compound	space group	system	functional	remark	mean electron mass [m_e]	observed
tetragonal F2 H1 In1	P4/mmm, no. 123	-	DFT (PBEsol)	-	0.28	-
hexagonal Mo1 Te4 W1	P-6m2, no. 187	-	DFT-LDA	-	0.40	-
pyrite-type HAlO2	-	+2.4% uniaxial strain along [001], other dimensions held	DFT-LDA	-	0.37	-
ZnSiN2	R3m	-	PBE+D3	-	0.22	-
cubic lanthanum aluminium oxide	Pm-3m, no. 221	-	PBEsol+D3(BJ)	-	0.50	-
monoclinic zinc metasilicate	Cm, no. 8	+2% uniaxial strain along [001]	DFT (PBEsol)	-	0.31	-
tetragonal Ba1 Mg1 Mo1 O8 W1	I-4, no. 82	-	DFT (r2SCAN)	-	1.73	-
orthorhombic Lu1 O4 Sb1	P21212, no. 18	-	PW91	doubtful: it relaxed to a cell whose proportions differ from the given one's by over 8%	0.34	-
tetragonal Hf3 O8 Zr1	P-42m, no. 111	-2.25% biaxial strain in the (001) plane, other dimensions held	DFT (r2SCAN)	-	1.05	-
Sc3TaO7	C2221	-	r2SCAN+rVV10	-	1.54	-
trigonal Cd4 Mg1 S6 Zn1	P3m1, no. 156	+2.4% biaxial strain in the (10-10) plane, other dimensions held	GLLB-SC	-	0.20	-
orthorhombic Ga1 In4 P5	Imm2, no. 44	-	DFT-LDA	-	0.05	-
Ge2 In1 S5 Sb1	-	two-dimensional crystal, +2.4% biaxial strain in its plane	DFT (r2SCAN)	-	0.30	-
tetragonal scandium orthoarsenate	I-4, no. 82	on the lattice of ScPO4	DFT (PBEsol)	doubtful	1.69	-
monoclinic H2 Li2 O5 Se1	P21, no. 4	-0.8% uniaxial strain along [001]	DFT (PBEsol)	-	0.75	-
RbCdF3	Pm-3m	-1.5% biaxial strain in the (110) plane	WC	-	0.42	-
TiSiO4	F-43m	-	DFT (r2SCAN)	-	3.93	-
monoclinic Ga2 Nb1 O8 Sb1	Cm, no. 8	-	DFT (r2SCAN)	-	0.45	-
hexagonal diamond (carbon)	-	-0.8% biaxial strain in the (0001) plane	non-SCC DFTB (tight binding)	-	0.46	unstrained C (diamond, Fd-3m): electron mass = 0.386 m_e (single crystal, conductivity, time-resolved cyclotron resonance)
orthorhombic Al3 La2 O9 Y1	Cmmm, no. 65	+3% biaxial strain in the (001) plane	DFT (PBE)	-	0.53	-
orthorhombic strontium titanium trioxide	Imma, no. 74	-1.6% biaxial strain in the (001) plane	DFT-LDA	-	0.56	SrTiO3 (Pm-3m): electron mass = 1.8 mₑ (roughly, a density-of-states mass, at light doping, below 9 K, from the electronic specific heat, on Nb-doped single crystals)
hexagonal dithallium carbonate	P63/mcm, no. 193	-	DFT (r2SCAN)	-	0.37	-
cubic BaTiO3	Pm-3m	+1% uniaxial strain along [110]	DFT (PBEsol)	-	0.57	unstrained BaTiO3 (P4mm): electron mass = 6.5 m_e
orthorhombic Hf1 O6 Sr2 Ti1	Amm2, no. 38	-3% uniaxial strain along [010]	DFT (PBE)	doubtful: the k-points may have missed a band edge, or a crossing of bands	1.74	-